First-principles data

CuGePTe in R3m; SevenNet-0 (machine-learned potential); minimum optical phonon frequency ω<sub>min</sub> at the Γ point (imaginary modes negative) 33.96 cm^-1
Ge<sub>2</sub>SSe<sub>3</sub> in Pm; rVV10; minimum optical phonon frequency ω<sub>min</sub> at the Γ point (imaginary modes negative) 67.91 cm^-1
VCo<sub>3</sub>S<sub>4</sub> in P-43m; PBEsol; longitudinal acoustic velocity (polycrystalline average) 4.685 km/s; v<sub>t</sub> (polycrystal) 2.238 km/s; Θ<sub>D</sub> (elastic) 297.0 K
CaLa<sub>2</sub>Ga<sub>3</sub> in P4/mmm; PBEsol; D(E) averaged from about 0.2 eV below to about 0.2 eV above E<sub>F</sub> 0.787 states/eV per atom
Cs<sub>2</sub>SrMg<sub>2</sub>S<sub>4</sub> in C2/m; r²SCAN; calculated energy band gap 3.33 eV
Mg<sub>3</sub>Te<sub>2</sub>Se in Immm; PBEsol+D3(BJ); minimum optical phonon frequency ω<sub>min</sub> at the Γ point (imaginary modes negative) 72.38 cm^-1
Ta<sub>2</sub>WSiC<sub>4</sub> in P3m1; LDA; D(E) averaged from about 0.2 eV below to about 0.2 eV above E<sub>F</sub> 0.495 states/eV per atom
Pb<sub>2</sub>SeTe in Pmm2, +0.8% [010] uniaxial strain; LDA; strain energy 0.768 meV atom⁻¹; uniaxial stress σ (positive in tension) 1.020 GPa
CaRhGeSi<sub>2</sub> in I4mm; PBEsol; D(E) averaged from about 0.2 eV below to about 0.2 eV above E<sub>F</sub> 0.370 states/eV per atom; direction-averaged Drude plasma frequency 4.295 eV; intraband plasma frequency ω<sub>p</sub> (E ∥ ab) 4.209 eV; c-axis Drude plasma frequency 4.462 eV; ⟨ρλ⟩ (orientational average) 16.20 10⁻¹⁶ Ω m²; ab-plane ρ × λ 16.54 10⁻¹⁶ Ω m²
MgCdHg2Se4 in I-42m, +1.6% uniaxial strain along [100]; LDA; strain energy 0.432 meV atom⁻¹; uniaxial stress σ (positive in tension) 0.333 GPa
LiBeSb in F-43m; r2SCAN+D3(BJ); volume 17.9 A^3/atom [experimental value: LiBeSb (P63mc): volume = 16.78 Å³/atom (diffraction)]
NbAu in Pmma, on the lattice of NbPt; PBEsol; D(E) averaged from about 0.2 eV below to about 0.2 eV above E<sub>F</sub> 0.679 states/eV per atom; average Fermi velocity 4.707 10⁵ m/s; direction-averaged Drude plasma frequency 5.424 eV; ⟨ρλ⟩ (orientational average) 9.242 10⁻¹⁶ Ω m²
Ba2Mg2P2O in P63/mmc; PET-OMat-S (machine-learned potential); G<sub>VRH</sub> 28.43 GPa; E<sub>VRH</sub> 72.35 GPa; C11 90.61 GPa; C12 52.09 GPa; C13 27.38 GPa; C33 86.00 GPa
HgO<sub>2</sub> in Pa-3, 15 GPa; r²SCAN (remark: doubtful); smallest first-neighbour distance of oxygen 1.453 Å; distance from O to its farthest first-shell neighbor 1.453 Å
Cu<sub>2</sub>InAlSe<sub>3</sub>S in P1; r2SCAN+D3(BJ)-ATM; formation energy from the elements -0.69 eV atom⁻¹
Zr<sub>2</sub>B in R-3m; r2SCAN+rVV10+SOC; volume 16.9 A^3/atom
Nb<sub>4</sub>AlSiN<sub>2</sub> in P-6m2; r²SCAN; volume 13.7 A^3/atom
Y<sub>2</sub>IrSi in Amm2, +1% [001] uniaxial strain; r²SCAN; lattice parameter a 3.908 Å; b lattice parameter 4.201 Å; lattice parameter c 10.75 Å; crystal density 7.493 g/cc; mean NN distance 2.718 Å; smallest first-neighbour distance of iridium 2.465 Å
ScPt6In in P4/mmm; BEEF-vdW; formation energy from the elements -0.71 eV atom⁻¹
Zr<sub>3</sub>S<sub>4</sub>Te<sub>2</sub> in P-3m1, -1% biaxial strain parallel to (0001); r2SCAN+rVV10; lattice parameter a 3.730 Å; lattice parameter c 18.75 Å; crystal density 4.830 g/cc; mean NN distance 2.632 Å; smallest first-neighbour distance of tellurium 2.900 Å; distance from Te to its farthest first-shell neighbor 2.900 Å
Pb<sub>4</sub>Cd<sub>2</sub>Se<sub>5</sub>Te in P-3m1, +0.75% biaxial strain parallel to (0001); PET-MAD-S 1.6 (machine-learned potential); minimum optical phonon frequency ω<sub>min</sub> at the Γ point (imaginary modes negative) 23.24 cm^-1
CaRhP in I41md; HSE06; D(E) averaged from about 0.2 eV below to about 0.2 eV above E<sub>F</sub> 0.367 states/eV per atom
Cs4K2Rb2SeS3 in Fmm2; HISS; electron effective mass 0.36 m₀
ReNCl<sub>4</sub> in I4, 2 GPa; r2SCAN+rVV10; volume 20.6 A^3/atom
In<sub>4</sub>PN<sub>2</sub>Sb in P-4m2; HSE12; D(E) averaged from about 0.2 eV below to about 0.2 eV above E<sub>F</sub> 0.178 states/eV per atom
Ag<sub>2</sub>CdGeS<sub>4</sub> in I-4, (001) in-plane biaxial strain of +2.25%, no out-of-plane cell relaxation; HSE06; calculated direct band gap 1.900 eV; strain energy 8.319 meV atom⁻¹; mean in-plane stress σ<sub>∥</sub> (positive = tensile) 2.400 GPa [experimental value: unstrained Ag2CdGeS4 (Pna21): band gap = 2.32 eV (UV/vis/NIR diffuse reflectance)]
Sc<sub>2</sub>InC in R-3m; WC; D(E) averaged from about 0.2 eV below to about 0.2 eV above E<sub>F</sub> 0.549 states/eV per atom; average Fermi velocity 3.334 10⁵ m/s
Ba<sub>2</sub>SrSiO<sub>5</sub> in I4/mcm; optB88-vdW (remark: doubtful); hole effective mass (harmonic mean over directions) 1.191 m₀
Zn<sub>2</sub>Sn<sub>2</sub>As<sub>3</sub>Sb in C2, -0.8% biaxial strain parallel to (001); PET-MAD-S 1.6 (machine-learned potential); strain energy 1.082 meV atom⁻¹; mean in-plane stress σ<sub>∥</sub> (positive = tensile) -0.810 GPa
CdZn<sub>3</sub>Se<sub>4</sub> in R3m; PET-OMat-S (machine-learned potential); volume 25.1 A^3/atom
HfCrAg in P4/nmm; r²SCAN (remark: without LO-TO splitting); maximum zone-center phonon frequency (no LO-TO splitting) 351 cm^-1
Sb<sub>2</sub>BiPTe<sub>2</sub>Se<sub>4</sub> in Cm; HSE06+D3(BJ); electron effective mass 0.25 m₀